First-principles data

| Formula | Space group | Case | Theory | Formation energy [eV per atom] | experiment |
|---|---|---|---|---|---|
| SnCuAsTe | R3m, #160 | - | r2SCAN+rVV10 | -0.12 | - |
| intermetallic ZrNiAu | Pnma, #62 | - | r²SCAN | -0.50 | - |
| SrSnN2 | Pna21 | - | HSE06 | -0.32 | - |
| scandium zirconium nitride (ScZr5N6) | C2/m, #12 | - | r²SCAN | -2.00 | - |
| intermetallic Ca3Pt4Cd8 | Fm-3m, #225 | - | r²SCAN | -0.57 | - |
| ordered PbHf0.125Zr0.5Ti0.375O3 | I4mm, #107 | - | r2SCANh | -2.65 | - |
| Mn2Pt5Al | Pbam | - | r²SCAN | -0.77 | - |
| scandium gold silicide (ScAuSi) | P-6m2, #187 | - | r2SCAN+rVV10 | -0.81 | - |
| Ba9CaW10O40 | I-4 | no spin | B3LYP | -2.90 | - |
| Mo2Co21B6 | Fm-3m | - | r²SCAN | -0.13 | - |
| titanium aluminum germanide (TiAlGe) | Cmcm, #63 | - | r²SCAN | -0.45 | - |
| intermetallic TcPdAl2 | P4/mmm, #123 | - | r²SCAN | -0.71 | - |
| intermetallic Ni2Al3 | I4/mmm, #139 | - | r²SCAN | -0.53 | Ni2Al3 (P-3m1): formation enthalpy = -67.5 kcal/mol (298 K) |
| Sc5Si2Sb2 | Cmce, #64 | - | r²SCAN | -0.98 | - |
| potassium gold sulfide (KAu31S16) | R-3m, #166 | - | B3LYP | -0.31 | - |
| gadolinium mercury oxide (Gd2HgO4) | C2/m, #12 | - | r²SCAN | -2.81 | - |
| CaF2-type CoSi2 | - | - | r²SCAN | -0.40 | formation enthalpy = -102.9 kJ/mol |
| Ba2SeO5 | Pnma, #62 | - | HSE06 | -1.91 | - |
| Bi2Si3O9 | P63/m | - | r2SCAN0 | -2.47 | - |
| titanium palladium oxide (Ti3PdO) | Cmcm, #63 | - | r²SCAN | -1.40 | - |
| Bi3GeS6 | R-3, #148 | - | HSEsol | -0.27 | - |
| cobalt iron silicide (Co2FeSi) | Fm-3m, #225 | - | r²SCAN | -0.42 | formation enthalpy = -154 kJ/mol (powder, 298 K, high-temperature direct synthesis calorimetry) |
| SrSnTeO6 | P312 | - | r²SCAN | -1.96 | - |
| lithium niobium oxide (Li8NbO6) | P-1, #2 | - | r²SCAN | -2.19 | - |
| manganese iron rhodium arsenide (Mn3FeRh2As3) | Amm2, #38 | - | r²SCAN | -0.42 | - |
| strontium molybdenum oxide (SrMo5O8) | P2_1/c, #14 | - | r²SCAN | -2.17 | - |
| LiZn2Ga | Fm-3m | - | r²SCAN | -0.14 | - |
| Sc5Se5S2 | C2/m, #12 | - | r2SCAN+rVV10 | -1.99 | - |
| cubic SnTe | - | - | optB86b-vdW | -0.30 | formation enthalpy = -60.67 kJ/mol (298 K, mass spectrometry of the vapour) |
| Rh4GeAs3 | Pm, #6 | - | r²SCAN | -0.57 | - |
| AlYTeO6 | P312, #149 | - | r²SCAN | -2.60 | - |
| Mg36RuIr17 | P4/mmm | - | r²SCAN | -0.33 | - |